- chalcopyrite BeGeN2, temperature: 300: Boltzmann equation in r2SCAN mean κ_lat at room temperature obtained by solving the phonon Boltzmann equation with r2SCAN force constants 78.98 W/m-K, lowest directional κL at room temperature (r2SCAN) 74.0 W/m-K, κL,max/κL,min at room temperature (r2SCAN, BTE) 1.19, mean relative phonon linewidth at room temperature (BTE, r2SCAN) 0.23 %, r2SCAN BTE coherent share of κ_lat at room temperature 0.39 %
- TiZr3Hf5 [No. 189]: r2SCAN meta-GGA crystal density 10.16 g/cm^3, decomposition energy (negative if stable) 91 meV/atom, energy of cohesion 5.88 eV atom⁻¹, density of states at the Fermi energy 0.87 per eV per atom
- ZrPbO3 [No. 55]: r2SCANh total (electronic + ionic) dielectric constant 100 [measured: static permittivity = 200]
- LaRu2Ga2B [P4/mmm]: r2SCAN meta-GGA net magnetization 0.0 μB per atom
- AlN [No. 181]: r2SCAN meta-GGA net magnetization 0.0 μB per atom
- Th3YC4 [No. 65]: DFT (PBEsol) rigidity modulus 67 GPa, Young's modulus E 174 GPa
- ordered SrSn0.5Ge0.5O3 [No. 87]: HSE06 hybrid DFT calculated direct band gap 3.06 eV, crystal density 6.38 g/cm^3, decomposition energy (negative if stable) 66 meV/atom
- Ca2O2F2(0 2 1) surface [No. 2]: r2SCAN+rVV10 surface energy per unit area 0.7 J m⁻²
- ordered ZnZr0.875Ti0.125N2 [No. 6]: r2SCAN meta-GGA crystal density 5.59 g/cm^3, decomposition energy (negative if stable) 48 meV/atom, energy of cohesion 5.22 eV atom⁻¹
- BiIn4Au2 [No. 166]: r2SCAN meta-GGA spin polarization of the current (negative for minority spin) 0.00 %, minimum plasma frequency over all directions 6.12 eV, intraband plasma frequency maximised over crystal directions 6.78 eV, ρ × λ 13.2 10⁻¹⁶ Ω m², best-axis ρλ product 11.6 10⁻¹⁶ Ω m², ρ × λ (worst-case axis) 14.2 10⁻¹⁶ Ω m²
- TiO2 [No. 141], temperature: 300: Boltzmann equation in PET-MAD, on a structure that the potential relaxed and DFT didn't coherence fraction κC/κL at room temperature (MLIP, BTE) 9.46 %, relative contribution of four-phonon processes to the scattering of heat-carrying modes at room temperature, from the Boltzmann transport equation with a machine-learned potential 14.6 %, MLIP-BTE mean free path Λ50 at 50% thermal conductivity accumulation at room temperature 5.5 nm, a-axis lattice thermal conductivity at room temperature (BTE, machine-learned potential) 9.99 W/m-K, lattice thermal conductivity κb at room temperature from BTE calculations with an ML potential 9.99 W/m-K, lattice thermal conductivity along [001] at room temperature obtained by solving the BTE with MLIP force constants 4.79 W/m-K [measured: TiO2 (P42/mnm): thermal conductivity = 9.3 W/(m K) (along c, 295 K, time-domain thermoreflectance); TiO2 (rutile, P42/mnm): thermal conductivity = 9 W/(m K) (in the basal plane, 273 K)]
- CuBTe2 [I-42d]: HSE06+D3 (remark: without LO-TO splitting) ω_max(Γ) 580 cm-1
- W3V [No. 225]: DFT (PBEsol) calculated Eg 0.0 eV
- SnBi12O20 [No. 197]: HSE06 hybrid DFT calculated Eg 3.6 eV [measured: band gap = 2.86 eV (powder, 295 K, diffuse reflectance)]
- Li4C4Sb [No. 11]: DFT (PBEsol) volume per atom 13 Å³/atom
- Al6NdLa5O18 [No. 150], temperature: 300, grain: 20: Boltzmann equation in the hybrid HSE06 orientationally averaged κph at room temperature from the BTE with HSE06 force constants 7.38 W/m-K, lowest directional lattice thermal conductivity at room temperature from the Boltzmann transport equation with HSE06 6.60 W/m-K, κL anisotropy (max/min) at room temperature from the HSE06 phonon BTE 1.36, average phonon broadening relative to mode frequency at room temperature from the BTE with the HSE06 hybrid functional 2.39 %, κl,avg (HSE06, T = 300 K, grain size 20 nm) 5 W/m-K
- BaCu2O4 [P4/mnc]: the Bethe-Salpeter equation (on r2SCAN's bands) BSE-calculated electron–hole binding energy of the lowest-lying spin-singlet exciton 1.603 eV, singlet–triplet exchange splitting of the lowest exciton 617.7 meV, f_osc (first bright exciton, optimal polarization) 1.7 per nm³, first bright exciton's total oscillator strength 0.57 per nm³, E(first non-dark singlet) − E(S1) 894 meV, energy separation from S1 to the first bright excitonic state 894 meV
- KBa2SnBiH2(CN2) [No. 156]: r2SCAN+rVV10 crystal density 4.40 g/cm^3, decomposition energy (negative if stable) 139 meV/atom, energy of cohesion 3.93 eV atom⁻¹
- Bi2LaSrS4F2 [No. 99]: r2SCAN meta-GGA formation energy per atom -2.1 eV atom⁻¹
- CaB2O4 [No. 60]: HSE06 hybrid DFT calculated Eg 7.0 eV
- Zr2N [P-3m1]: r2SCAN meta-GGA calculated Eg 0.0 eV
- Ga2ZnGeN4 [No. 31]: HSE06 hybrid DFT minimum vertical separation between the two lowest conduction bands near the CBM (HSE06, up to 5 eV) 2.46 eV
- RhSm2Ca5(0 1 0) surface [No. 63], another cut: DFT (PBEsol) surface energy per unit area 0.5 J m⁻²
- TiHf2O6 [No. 60], temperature: 300: Boltzmann equation in the hybrid HSE06 orientation-averaged phonon thermal conductivity at room temperature calculated with the HSE06 hybrid functional 4.27 W/m-K, lowest directional lattice thermal conductivity at room temperature from the Boltzmann transport equation with HSE06 3.01 W/m-K, κL anisotropy (max/min) at room temperature from the HSE06 phonon BTE 1.66, average frequency-normalised phonon broadening at room temperature at the HSE06 level 2.1 %, κC/(κP + κC) at room temperature (phonon BTE, HSE06) 14.42 %